Calculated properties

| crystal | symmetry | system | experiment | theory | remark | result |
|---|---|---|---|---|---|---|
| trigonal Sr3Mg2Ag2As4 | P-3m1, no. 164 | - | - | TPSSh | - | volume 25.1 Å³ per atom |
| rhombohedral Mn3Fe2Co2 | R3m, no. 160 | +0.5% isotropic strain within the (0001) plane | - | DFT (r2SCAN) | - | volume 10.2 Å³ per atom |
| orthorhombic Cr3Zn | Cmmm, no. 65 | cell parameters taken from Cr3Cu | - | hybrid DFT (HSE06) | - | density of states within about 0.2 eV of the Fermi level 0.363 states/eV per atom; mean Fermi velocity 5.364 10⁵ m/s |
| SrCoPdO6 | P-31m | - | - | WC | doubtful: a missing or small moment may come from starting with too little spin, or none | net magnetic moment 0.22 μB per atom |
| tetragonal HfTaW2Ge2 | P4mm, no. 99 | cell parameters taken from HfTaV2Ge2 | - | DFT (r2SCAN) | - | mean distance to the nearest neighbour 2.607 Å; mean distance from the W site to its 8 nearest neighbours 2.622 Å |
| tetragonal LuNiGa5 | P4/mmm, no. 123 | - | - | DFT (LDA) | - | density of states within about 0.2 eV of the Fermi level 0.371 states/eV per atom |
| Ru3Co2Al5 | R-3m | - | - | DFT (r2SCAN) | - | reflectance at 589 nm 41.63 %; refractive index at 589 nm 2.971; extinction coefficient at 589 nm 2.143; refractive index at 193 nm 2.533; extinction coefficient at 193 nm 1.468 |
| orthorhombic BaPbNCl | Pmm2, no. 25 | - | - | hybrid DFT (HSE06) | - | volume 27.4 Å³ per atom |
| face-centered cubic Rh | - | (110) in-plane biaxial strain of +2%, no out-of-plane cell relaxation | - | DFT-PBEsol | - | density of states within about 0.2 eV of the Fermi level 1.399 states/eV per atom; mean Fermi velocity 5.767 10⁵ m/s; energy relative to the unstrained cell 22.99 meV/atom; mean in-plane stress, positive in tension 12.82 GPa |
| tetragonal CaMnO2 | P4/mmm, no. 123 | - | - | DFT-PBEsol | not the ground state | net magnetic moment 0.81 μB per atom |
| monoclinic ZrTi2PdNi3P4 | Pm, no. 6 | +1.5% isotropic strain within the (001) plane | - | DFT-PBEsol | - | calculated band gap 0.00 eV |
| rhombohedral InGa3BSb5 | R3m, no. 160 | - | - | DFT-PBEsol | - | formation energy 0.11 eV per atom |
| rhombohedral ordered Sn0.5Si3.5Ge3C | R3m, no. 160 | +0.8% isotropic strain within the (0001) plane | - | PET-OMat-S (machine-learned potential) | - | volume 19.9 Å³ per atom |
| tetragonal ordered Sn0.625Ge0.375O | P4mm, no. 99 | -1.2% isotropic strain within the (001) plane | - | rev-vdW-DF2 | - | mean electron effective mass 0.28 electron masses |
| tetragonal RbPbCl3 | I4/mcm, no. 140 | - | - | r2SCAN+SOC | - | volume 34.1 Å³ per atom |
| trigonal Nb2W3S2Se8 | P3m1, no. 156 | - | - | hybrid DFT (HSE06) | - | calculated band gap 0.00 eV |
| tetragonal PbSnZnTe3 | I4mm, no. 107 | - | - | SevenNet-0 (machine-learned potential) | - | formation energy -0.31 eV per atom |
| monoclinic SrPb4Te2Se3 | Cm, no. 8 | - | - | PET-OMat-S (machine-learned potential) | - | volume 32.6 Å³ per atom |
| cubic ordered Mg0.25Zn0.75Se | P-43m, no. 215 | - | - | DFT (r2SCAN) | - | bulk modulus 61 GPa |
| Zr3TiO8 | I-42m | - | - | revM06 | - | calculated smallest direct gap 7.434 eV |
| orthorhombic Mg4Fe6MoO16 | Fmm2, no. 42 | - | - | PBE+U | - | lattice constant a 13.12 Å; lattice constant b 13.16 Å; lattice constant c 9.283 Å |
| CrPt | Pmma | -3% biaxial strain in the (001) plane | - | PBEsol+SOC | - | net magnetic moment 0.00 μB per atom |
| monoclinic Ta3Si5Ge | C2, no. 5 | - | - | DFT-PBEsol | - | volume 14.5 Å³ per atom |
| PtAu | R-3m | - | - | TPSS | - | volume 16.3 Å³ per atom |
| tetragonal MgBeSi2As4 | I-4, no. 82 | -1% isotropic strain within the (001) plane | - | DFT-PBEsol | - | hole mass (harmonic mean over directions) 0.244 m_e; energy relative to the unstrained cell 1.430 meV/atom; mean in-plane stress, positive in tension -1.069 GPa |
| monoclinic Mg8TiSi3S16 | Pm, no. 6 | - | - | SOGGA | - | hole mass (harmonic mean over directions) 0.920 m_e |
| monoclinic NbPt2Se4Te2 | Cm, no. 8 | - | - | rev-vdW-DF2 | - | volume 23.2 Å³ per atom |
| monoclinic C2N4O4Te3 | C2/c, no. 15 | - | - | HSE06+D3 | - | calculated smallest direct gap 1.345 eV |
| beta-MoSi2 | P6222 | -0.8% biaxial strain in the (10-10) plane | unstrained MoSi2 (I4/mmm): volume 13.42 Å³/atom (diffraction) | hybrid DFT (HSE06) | - | volume 13.0 Å³ per atom |
| tetragonal ZrS | P4/nmm, no. 129 | -2% axial strain in the [100] direction | - | DFT (r2SCAN) | - | density of states within about 0.2 eV of the Fermi level 0.629 states/eV per atom; mean Fermi velocity 4.687 10⁵ m/s; energy relative to the unstrained cell 1.827 meV/atom; uniaxial stress, positive in tension -1.681 GPa |
| hexagonal Mg4Nb2Se9 | P6_3/m, no. 176 | - | - | evGW0@PBEsol | - | calculated smallest direct gap 2.126 eV |
| cubic MoMnFeZn | F-43m, no. 216 | -1.5% isotropic strain within the (001) plane | - | PBEsol+SOC | - | density of states within about 0.2 eV of the Fermi level 0.942 states/eV per atom; largest spin moment on one atom 0.702 μB; largest orbital moment on one atom, in size 0.023 μB |